Simulation summary

[r²SCAN] SrAg4Sb2 [R-3m], Bi substituting for Sb, 1 in 8: lattice constant a = 4.761 Å, lattice constant c = 25.37 Å, mean distance from the doped site to its 10 nearest neighbours = 3.144 Å, change in volume per atom = 0.586 %
[PBEsol] Heusler MnCo2Si [Fm-3m, no. 225], substitutional Al impurity at the Si site, substituted fraction x = 1/8: lattice constant a = 5.567 Å, mean distance from the doped site to its 8 nearest neighbours = 2.451 Å, change in volume per atom = 0.413 %
[r²SCAN] GeSi9 [I-4, no. 82], substitutional P impurity at the Si site (site 1 of 3), substituted fraction x = 1/27: lattice constant a = 8.603 Å, lattice constant c = 5.448 Å, mean distance from the doped site to its 4 nearest neighbours = 2.335 Å, change in volume per atom = -0.890 %
[PBEsol] KHgAs [P63/mmc, no. 194]: lattice constant a = 4.524 Å, lattice constant c = 9.947 Å; vs measured: a = 4.506, c = 9.976 Å (diffraction)
[PBE] ScInAlGaO6 [R3, no. 146]: lattice constant a = 5.210 Å, lattice constant c = 13.74 Å, density = 5.437 g/cm³, mean distance to the nearest neighbour = 1.964 Å, mean distance from Al to its 6 nearest neighbours = 1.958 Å, mean distance from Ga to its 6 nearest neighbours = 2.050 Å
[r2SCAN+D3(BJ)] BiSbSTe2 [R3m, no. 160], substitutional Pb impurity at the Sb site, substituted fraction x = 1/7: lattice constant a = 4.203 Å, lattice constant c = 30.20 Å, mean distance from the doped site to its 6 nearest neighbours = 3.067 Å, change in volume per atom = 0.118 %
[PBEsol] W2C [P-31m, no. 162], substitutional N impurity at the C site (site 2 of 2), substituted fraction x = 1/9: lattice constant a = 5.200 Å, lattice constant c = 4.745 Å, mean distance from the doped site to its 6 nearest neighbours = 2.115 Å, change in volume per atom = -0.110 %
[PBEsol] In2AlAs2Sb [P3m1, no. 156], substitutional Mg impurity at the In site (next to 3 As and 1 Sb), (0001) biaxial strain ε∥ = -1.6% (ordered-cell indexing), 25% Mg: lattice constant a = 4.240 Å, lattice constant c = 10.81 Å, mean distance from the doped site to its 4 nearest neighbours = 2.659 Å, change in volume per atom = 1.077 %
[r²SCAN] MgZnO2 [P4/mmm, no. 123], substitutional Al impurity at the Mg site, substituted fraction x = 1/8: lattice constant a = 3.007 Å, lattice constant c = 4.265 Å, mean distance from the doped site to its 6 nearest neighbours = 1.985 Å, change in volume per atom = 1.268 %
[PBE] GaAl4P3As2 [Imm2, no. 44]: lattice constant a = 3.958 Å, lattice constant b = 19.78 Å, lattice constant c = 5.595 Å, density = 3.188 g/cm³, mean distance to the nearest neighbour = 2.403 Å, shortest distance between two atoms = 2.386 Å
[PBEsol] In2PAs [P3m1, no. 156], substitutional Ge impurity at the P site (site 2 of 3), substituted fraction x = 1/9: lattice constant a = 4.214 Å, lattice constant c = 20.88 Å, mean distance from the doped site to its 4 nearest neighbours = 2.593 Å, change in volume per atom = 0.576 %
[PBE] rokühnite (H4FeO2Cl2), substitutional N impurity at the O site, 25% N doping: lattice constant a = 7.949 Å, lattice constant b = 8.678 Å, lattice constant c = 3.576 Å, mean distance from the doped site to its 2 nearest neighbours = 1.022 Å, change in volume per atom = 0.047 %
[PBEsol] YPdAl [P31m, no. 157], substitutional Zn impurity at the Pd site (9-fold site), substituted fraction x = 1/9: lattice constant a = 7.012 Å, lattice constant c = 4.093 Å, mean distance from the doped site to its 9 nearest neighbours = 2.892 Å, change in volume per atom = 0.148 %
[PBE] CdMg2O3 [I-4m2, no. 119], substitutional Cu impurity at the Mg site, 10% Cu doping: lattice constant a = 3.409 Å, lattice constant c = 14.07 Å, mean distance from the doped site to its 4 nearest neighbours = 2.017 Å, change in volume per atom = -0.234 %
[PBEsol] Cd2ZnTe3 [I-4m2], Mn substituting for Zn, 1 in 5: lattice constant a = 4.490 Å, lattice constant c = 19.16 Å, mean distance from the doped site to its 4 nearest neighbours = 2.694 Å, change in volume per atom = 0.355 %
[PBEsol] Au3Cu [Pm-3m], Zn substituting for Cu, 1 in 8: lattice constant a = 3.980 Å, mean distance from the doped site to its 12 nearest neighbours = 2.825 Å, change in volume per atom = 0.458 %
[PBEsol] orthorhombic tridymite (SiO2) [C2221, no. 20]: lattice constant a = 5.000 Å, lattice constant b = 8.878 Å, lattice constant c = 8.313 Å, density = 2.163 g/cm³, mean distance to the nearest neighbour = 1.615 Å, shortest distance between two atoms = 1.610 Å; vs measured: a = 5.034, b = 8.755, c = 8.212 Å (diffraction, on the paper's own axes), density 2.26 g/cm³ (α-tridymite, natural mineral)
[r2SCAN+rVV10] TaW3Se4Te4 [P3m1, no. 156]: lattice constant a = 3.456 Å, lattice constant c = 27.26 Å
[PBEsol] InGaN2 [Cm, no. 8]: lattice constant a = 12.33 Å, lattice constant b = 3.347 Å, lattice constant c = 5.840 Å, density = 6.621 g/cm³, mean distance to the nearest neighbour = 1.999 Å, mean distance from In to its 4 nearest neighbours = 2.133 Å
[PBE] Nb4AlC3 [P63/mmc, no. 194]: lattice constant a = 3.141 Å, lattice constant c = 24.27 Å; vs measured: a = 3.12, c = 24.12 Å (MAX phase)
[r²SCAN] GeSiO4 [Cmmm, no. 65], substitutional Ti impurity at the Ge site, substituted fraction x = 1/4: lattice constant a = 6.085 Å, lattice constant b = 6.156 Å, lattice constant c = 2.786 Å, mean distance from the doped site to its 6 nearest neighbours = 1.925 Å, change in volume per atom = 1.727 %
[r²SCAN] hcp Cu [P63/mmc]: lattice constant a = 2.534 Å, lattice constant c = 4.136 Å
[r²SCAN] RhAl2 [Fm-3m, no. 225]: lattice constant a = 5.826 Å
[PBEsol] ZnSiPAs [Cc, no. 9], substitutional Al impurity at the Si site, substituted fraction x = 1/8: lattice constant a = 7.761 Å, lattice constant b = 7.746 Å, lattice constant c = 6.590 Å, mean distance from the doped site to its 4 nearest neighbours = 2.387 Å, change in volume per atom = 0.690 %